CHGNet 0.3.0 (machine-learned potential) run on calcite-type BGaO3 (space group R-3c) finished: atomic volume = 8.9 Å³ per atom; vs expt.: volume 8.53 Å³/atom (100 K, diffraction)
PET-OMat-S (machine-learned potential) run on CNNb2 (space group R-3m), +1.5% isotropic strain within the (10-10) plane finished: atomic volume = 11.5 Å³ per atom
PET-OMat-S+D3(BJ) (machine-learned potential) run on AlSe (space group C2/m) finished: atomic volume = 25.6 Å³ per atom
SevenNet-l3i5 (machine-learned potential) run on Ni2OsSi (space group Fm-3m) finished: atomic volume = 12.2 Å³ per atom
DFT-PBE run on B6Dy2FeNi2 (space group Cmmm) finished: atomic volume = 10.6 Å³ per atom
PET-OMat-S+D3(BJ) (machine-learned potential) run on Ti2CO2 (space group I-4m2), -2.4% biaxial strain in the (110) plane finished: atomic volume = 11.7 Å³ per atom
DFT-PBEsol run on N5Nb4Ta (space group Amm2), +0.75% isotropic strain within the (001) plane finished: atomic volume = 10.8 Å³ per atom
BLYP run on wurtzite AlP (space group P63mc) finished: atomic volume = 21.5 Å³ per atom
Stillinger-Weber (force field) run on HgSeTeZn (space group P3m1), -1.5% isotropic strain within the (11-20) plane finished: atomic volume = 27.8 Å³ per atom
DFT (LDA) run on Mn2MoO7Sn (space group Cm), -2% isotropic strain within the (001) plane finished: atomic volume = 13.1 Å³ per atom
PET-MAD-S 1.6 (machine-learned potential) run on Cr3Ir (space group Pm-3n) finished: atomic volume = 12.3 Å³ per atom; vs expt.: volume 12.85 Å³/atom (diffraction)
PBE+D3(BJ) run on I6Mg2Pb (space group R3m), under uniaxial strain of -1.6% in the [0001] direction finished: atomic volume = 35.6 Å³ per atom